DFT results

La2Pd2Ge (space group Immm) was studied in PBEsol, where its resistivity at 300 K equals 43 μΩ cm.

Within r2SCAN, W2PtIr (space group Amm2) is found to have a resistivity at 300 K of 59 μΩ cm.

Ta2NbIr (space group P42/mmc, No. 131) was studied in r2SCAN, where its resistivity at 300 K equals 20 μΩ cm.

W3V2C5 (space group P-6m2, No. 187) was studied in r2SCAN, where its resistivity at 300 K equals 62 μΩ cm.

ScHfIrAg (space group F-43m) (on the lattice of ScHfIrRh) was studied in PBEsol, where its resistivity at 300 K equals 33 μΩ cm.

Pt2MgGa (space group P4/mmm, No. 123) was studied in PBEsol, where its resistivity at 300 K equals 6 μΩ cm.

TiWN (space group P31m, No. 157) was studied in r2SCAN, where its resistivity at 300 K equals 42 μΩ cm.

Within PBEsol, Ta2NbW5 (space group Pmm2, No. 25) is found to have a resistivity at 300 K of 42 μΩ cm.

Within r2SCAN, ScZr2Al (space group I-4m2, No. 119) is found to have a resistivity at 300 K of 75 μΩ cm.

V3Ir (space group Fm-3m, No. 225) was studied in r2SCAN, where its resistivity at 300 K equals 29 μΩ cm.

Within r2SCAN, ZrSb2 (space group I4/mcm, No. 140) (remark: doubtful) is found to have a resistivity at 300 K of 57 μΩ cm.

HfZrAl (space group P63/mmc, No. 194) was studied in r2SCAN, where its resistivity at 300 K equals 49 μΩ cm.

Within PBEsol, ZrTaIr2 (space group Pm) is found to have a resistivity at 300 K of 29 μΩ cm.

ScZrIr2 (space group Cmmm, No. 65) was studied in PBEsol, where its resistivity at 300 K equals 14 μΩ cm.

ScMoB2 (space group Amm2) was studied in r2SCAN, where its resistivity at 300 K equals 16 μΩ cm.

CaLa2Mg (space group P4/mmm) (on the lattice of CaLa2Zn) was studied in PBEsol, where its resistivity at 300 K equals 59 μΩ cm.

Within r2SCAN, Ti2Mo2Rh (space group I4/mmm) is found to have a resistivity at 300 K of 13 μΩ cm.

Within PBEsol, MgZrNi2 (space group Fm-3m, No. 225) is found to have a resistivity at 300 K of 18 μΩ cm.

Within PBEsol, MgCuPdAu (space group Pmmm, No. 47) is found to have a resistivity at 300 K of 4 μΩ cm.

Sc3C (space group P63/mcm) was studied in PBEsol, where its resistivity at 300 K equals 65 μΩ cm.

Within PBEsol, Ta (space group Im-3m, No. 229) is found to have a resistivity at 300 K of 12 μΩ cm. In experiments on it, the resistivity is 12.5 μΩ cm (bcc, 298 K).

Within PBEsol, HfZrInAl (space group P4mm, No. 99) (lattice fixed to that of HfTiInAl) is found to have a resistivity at 300 K of 18 μΩ cm.

Within r2SCAN, B2 RuAl (space group Pm-3m, No. 221) (biaxially strained by +1% in the (110) plane, cell otherwise fixed) is found to have a resistivity at 300 K of 7 μΩ cm. When unstrained RuAl (Pm-3m) is measured, the resistivity is 14.3 μΩ cm (polycrystal, 300 K, van der Pauw).

Within PBEsol, TiNbMoGa (space group P4mm, No. 99) is found to have a resistivity at 300 K of 27 μΩ cm.

Ti2ZnAl (space group P4/mmm, No. 123) was studied in r2SCAN, where its resistivity at 300 K equals 27 μΩ cm.

Sc2HfGa5 (space group I4mm) was studied in PBEsol, where its resistivity at 300 K equals 44 μΩ cm.

Within r2SCAN, NbLiCu4 (space group F-43m) (on the lattice of NbPdCu4) is found to have a resistivity at 300 K of 56 μΩ cm.

Within r2SCAN, MgTa2C (space group R-3m) is found to have a resistivity at 300 K of 33 μΩ cm.

Within r2SCAN, Ag (space group Fm-3m) (-0.8% uniaxial strain along [111]) is found to have a resistivity at 300 K of 2 μΩ cm. Experiment gives unstrained Ag (fcc, Fm-3m) a resistivity of 1.6 μΩ cm (293 K).

Within PBEsol, LaHfP2 (space group R-3m, No. 166) is found to have a resistivity at 300 K of 18 μΩ cm.

SrRu2BGe2 (space group P4/mmm, No. 123) was studied in PBEsol, where its resistivity at 300 K equals 39 μΩ cm.

Within PBEsol, MgYGaSn (space group Pmmm, No. 47) is found to have a resistivity at 300 K of 15 μΩ cm.